{"compound": "Ca2Ga2Se2S3", "space_group": "#164", "method": "vdW-DF-cx", "calculated band gap [eV]": 0.82}
{"compound": "monazite-type CaSeO4", "space_group": "P21/c", "method": "hybrid DFT (HSE06)", "calculated band gap [eV]": 5.85}
{"compound": "Ti7MoN8", "space_group": "#225", "method": "DFT-PBEsol", "shear modulus [GPa]": 194, "Young's modulus [GPa]": 482}
{"compound": "Ba3V4O13", "space_group": "#15", "system": "point defect La(Ba)", "method": "the study of a defect in HSE06 (with r²SCAN's lattice and size correction)", "defect's donor level by HSE06, below the conduction-band bottom [eV]": 1.02, "defect's deepest level by HSE06, from the nearer band edge [eV]": 1.02}
{"compound": "NaCu7Ga8O16", "space_group": "#1", "method": "DFT (r2SCAN)", "volume [Å³ per atom]": 12.1}
{"compound": "Rb2ZnSnS4", "space_group": "#82", "method": "hybrid DFT (HSE06)", "calculated least direct gap [eV]": 3.10, "calculated band gap with spin-orbit coupling [eV]": 3.09, "density [g/cm³]": 3.45, "energy above competing phases [meV/atom]": 35}
{"compound": "YSb24As7S48", "space_group": "Cm", "method": "r²SCAN+D4", "volume [Å³ per atom]": 24.2}
{"compound": "BaSrAuSi3", "space_group": "Fmmm", "system": "(110) surface", "method": "DFT (r2SCAN)", "surface energy [J/m²]": 0.80}
{"compound": "W3B2", "space_group": "Fddd", "system": "(010) surface, slab: large", "method": "RPBE", "adsorption energy of OH by RPBE [eV]": -2.079}
{"compound": "NaBa3O", "space_group": "#194", "method": "DFT (r2SCAN)", "magnetic moment [μB per atom]": 0.00}
{"compound": "Ti2NbC3", "space_group": "#164", "method": "DFT (r2SCAN)", "magnetic moment [μB per atom]": 0.00}
{"compound": "TaSi", "space_group": "#71", "system": "temperature: 1600", "method": "PET-MAD, by classical dynamics", "mean linear thermal expansion from 300 K to 1600 K in dynamics under a universal potential [10⁻⁶/K]": 6.5}
{"compound": "zinc-blende InSb", "method": "DFT (r2SCAN)", "density [g/cm³]": 5.57, "cohesive energy [eV/atom]": 2.71, "states at Fermi level [per eV per atom]": 0.002, "experiment": "density 5.78 g/cm³ (300 K), cohesive energy 523 kJ/mol (298 K, enthalpy of atomization at 25 C)"}
{"compound": "Sr2CuTeO6", "space_group": "#87", "method": "hybrid DFT (HSE06)", "largest atomic moment [μB]": 0.77, "magnetisation [T]": 0.00, "lead of parallel spins over the best other order [meV per magnetic atom]": -5, "experiment": "ordered moment 0.69 μB (tetragonal double perovskite, powder, for Cu, 1.5 K, neutron diffraction)"}
{"compound": "Zr2MoIn", "space_group": "P4/mmm", "method": "DFT (r2SCAN)", "density [g/cm³]": 7.98, "energy above competing phases [meV/atom]": 9, "cohesive energy [eV/atom]": 5.13, "states at Fermi level [per eV per atom]": 0.55}
{"compound": "Lu2Mn3Sb3O14", "space_group": "#12", "method": "r²SCAN+U", "calculated band gap [eV]": 1.17}